Calculated properties

When orthorhombic tungsten nickel boride (WNiB$_{2}$) (Cmcm, orthorhombic) is calculated with DFT (r2SCAN), the atomic volume is 9.1 Å3/atom.

When G-phase Mg$_{6}$Ni$_{16}$Si$_{7}$ is calculated with DFT (r2SCAN), the atomic volume is 12.1 Å3/atom.

We ran hybrid DFT (HSE06) on orthorhombic cesium indium aluminum oxide (Cs$_{2}$InAlO$_{4}$) (C222$_{1}$, orthorhombic) and found that its atomic volume is 19.3 Å3/atom.

When ScCo2NiB (P4/mmm) is calculated with DFT (r2SCAN), the atomic volume is 11.7 Å3/atom.

When trigonal rhodium copper hydride (RhCu$_{3}$H) (P3m1, trigonal) is calculated with DFT (r2SCAN), the atomic volume is 10.3 Å3/atom.

When hexagonal lanthanum tantalum nickel silicide (LaTaNi$_{2}$Si$_{2}$) (P6$_{3}$/mmc, hexagonal) is calculated with DFT (r2SCAN), the atomic volume is 16.9 Å3/atom.

When tetragonal niobium molybdenum oxide (NbMo$_{2}$O$_{6}$) (P4$_{2}$/mnm, tetragonal) is calculated with DFT (r2SCAN), the atomic volume is 11.5 Å3/atom.

When triclinic strontium lanthanum zirconium nitride (SrLa$_{8}$Zr$_{7}$N$_{16}$) (P$\bar{1}$, triclinic) is calculated with DFT (r2SCAN), the atomic volume is 15.1 Å3/atom.

We ran DFT (r2SCAN) on orthorhombic barium lutetium silver selenide (BaLuAgSe$_{3}$) (Cmcm, orthorhombic) and found that its atomic volume is 26.6 Å3/atom.

When tetragonal niobium vanadium silicide (Nb$_{4}$VSi$_{3}$) (I4/mcm, tetragonal) is calculated with DFT (r2SCAN), the atomic volume is 15.3 Å3/atom.

When rhombohedral Hg$_{7}$Zn$_{8}$MnSe$_{8}$S$_{8}$ (R3m, rhombohedral) is calculated with r²SCAN+rVV10, the atomic volume is 23.7 Å3/atom.

We ran DFT (r2SCAN) on orthorhombic BaAg intermetallic (Pnma, orthorhombic) and found that its atomic volume is 36.2 Å3/atom. Measurements on BaAg (Pnma) find a volume of 35.86 Å³/atom (diffraction).

We ran DFT (r2SCAN) on triclinic Co$_{3}$Ni$_{2}$Pt intermetallic (P$\bar{1}$, triclinic) and found that its atomic volume is 11.6 Å3/atom.

We ran DFT (r2SCAN) on KNaTlAlF6 (F-43m) and found that its atomic volume is 13.8 Å3/atom.

When MgGa2GeP4 (Pc) is calculated with DFT (r2SCAN), the atomic volume is 21.2 Å3/atom.

We ran r²SCAN+rVV10 on trigonal strontium ruthenium oxide (Sr$_{6}$Ru$_{3}$O$_{14}$) (P3, trigonal) and found that its atomic volume is 15.1 Å3/atom.